Simulation summary

At the rVV10 level, C16H16N2S4 (No. 2) (at 2 GPa) shows a mean atomic volume of 9 Å^3/atom.
At the optB86b-vdW+U level, MnGa2PO8 (No. 65) shows a net magnetization of 0.2 μB per atom.
According to r2SCAN, ZrCrGe (I4/mmm) (remark: not the ground state; doubtful) has a formation energy of -0.4 eV/atom.
At the OFR2 level, PdAl3Bi3 (No. 107) (remark: doubtful) shows a D(E) averaged from about 0.2 eV below to about 0.2 eV above E_F of 0.529 states/eV per atom.
According to r2SCAN, Mo5Fe (C2/m) has a mean atomic volume of 15 Å^3/atom.
At the PET-MAD-S 1.6 (machine-learned potential) level, PoSe3 (No. 229) (+2.25% biaxial strain in the (001) plane, other dimensions held) shows an E(ε) − E(0) of 11.78 meV per atom and an average in-plane stress (tensile positive) of 3.042 GPa.
According to PET-OMat-S (machine-learned potential), Ge3Si4C5 (No. 156) has a lowest zone-center optical phonon frequency (negative if imaginary) of -36.65 cm⁻¹.
At the HSE06 level, Ba2UCrO6 (No. 225) shows a calculated E_g of 3.8 eV.
According to r²SCAN+D3(BJ), C3H5NTe2 (No. 2) (remark: doubtful) has a reciprocal of the direction-averaged inverse hole effective mass of 2.258 m_e.
According to mBEEF, Mg3LaHf2 (No. 123) has a mean atomic volume of 23 Å^3/atom.
At the r2SCAN level, C4H14F2CoN2O6 (No. 14) shows a bulk elastic modulus of 25 GPa.
At the r²SCAN+D3(BJ)-ATM level, C17H22B10 (P-1) (at 0.5 GPa) (remark: doubtful: the cell isn't fully relaxed) shows a reciprocal of the direction-averaged inverse hole effective mass of 4.440 m_e.
At the SevenNet-0 (machine-learned potential) level, Cr4N3 (No. 139) shows an elastic tensor component C44 of 40.17 GPa, a polycrystalline Poisson's ratio ν (Hill average) of 0.377, an isotropic aggregate V_P of 7.499 km s⁻¹, an aggregate shear-wave velocity V_S of 3.334 km s⁻¹ and a θ_D from elastic constants of 539.1 K.
According to rMGGAC, Ga2TeS (R3m) (-3% uniaxial strain along [1-100], other dimensions held) has a calculated E_g of 1.5 eV.
At the r2SCAN level, PbCd2HgSe4 (No. 40) shows a mean atomic volume of 32 Å^3/atom.
At the MN12-SX level, ZrS3 (Cmcm) shows a calculated E_g of 2.0 eV. Measurements on ZrS3 (ZrSe3 type, P21/m) find an optical gap of 2.2 eV (optical absorption).
At the PET-MAD-S 1.6 (machine-learned potential) level, Ti2Te (P63/mmc) shows a bulk elastic modulus of 99 GPa.
According to v2-sregTM, NbSnS2Se2 (No. 164) (+1% biaxial strain in the (0001) plane, other dimensions held) has a D(E) averaged from about 0.2 eV below to about 0.2 eV above E_F of 0.386 states/eV per atom.
According to PBEsol, Cu2Ni3Sn2 (No. 12) (at 3 GPa) has a mean atomic volume of 15 Å^3/atom.
At the r2SCAN level, HgPt5Pd2 (No. 139) shows a density ρ of 18.36 g/cm³, a mean NN distance of 2.765 Å, a lattice parameter a of 3.973 Å, a c-axis length of 15.91 Å and an average nearest-neighbor distance at the 12-coordinate Hg site of 2.835 Å.
According to PBEsol+DMFT, FeCu8 (No. 139) has a largest persistent d-electron local moment in the paramagnet of 2.364 μ_B and a largest instantaneous d-shell moment m_inst of 2.575 μ_B.
According to rev-vdW-DF2, BiSeI (No. 11) has a reciprocal of the direction-averaged inverse hole effective mass of 0.870 m_e.
At the HSE06 level, ordered SnS0.2Te0.8 (No. 44) (-1.5% biaxial strain in the (100) plane) shows a calculated E_g of 0.2 eV.
According to HSE06+D3, bromoform (CHBr3) (No. 173) (at 4.5 GPa) has a lattice parameter a of 5.937 Å, a c-axis length of 6.348 Å, a density ρ of 4.332 g/cm³, a mean NN distance of 1.576 Å, a minimum distance from H to its nearest neighbors of 1.082 Å and a longest H–neighbour distance in the first coordination sphere of 1.082 Å.
At the PET-OMat-S (machine-learned potential) level, Pt5CuSi (No. 123) shows an isotropic shear modulus μ (Hill approximation) of 66.46 GPa, a Hill Young's modulus E_H of 180.5 GPa, an elastic tensor component C11 of 279.4 GPa, an elastic tensor component C12 of 193.4 GPa, an elastic tensor component C13 of 174.9 GPa and an elastic tensor component C33 of 263.4 GPa.
According to r2SCAN, Ga2AlPSe3 (No. 8) has a formation energy of -0.7 eV/atom.
According to SG4, In4BAs3Sb2 (No. 8) has a formation energy of 0.1 eV/atom.
According to PBEsol, Sr2FeO4 (I4/mmm) (spins up-down-up-down) has a max. atomic spin moment m_s of 2.639 μ_B. When Sr2FeO4 (I4/mmm) is measured, the ordered moment is 2.65 μB (for Fe, 1.8 K, neutron powder diffraction).
At the rigid-ion Morse (force field) level, BaAl2ZrO6 (No. 155) shows a mean atomic volume of 11 Å^3/atom.
According to MACE-MPA-0 (machine-learned potential), Sc3In3SnSe8 (No. 166) has a formation energy of -1.0 eV/atom.
According to rVV10, C7H10O5 (No. 4) has a lowest zone-center optical phonon frequency (negative if imaginary) of 49.27 cm⁻¹.
According to WC, Ca6HfS8 (No. 225) (+3% uniaxial strain along [111]) has a reciprocal of the direction-averaged inverse hole effective mass of 0.623 m_e.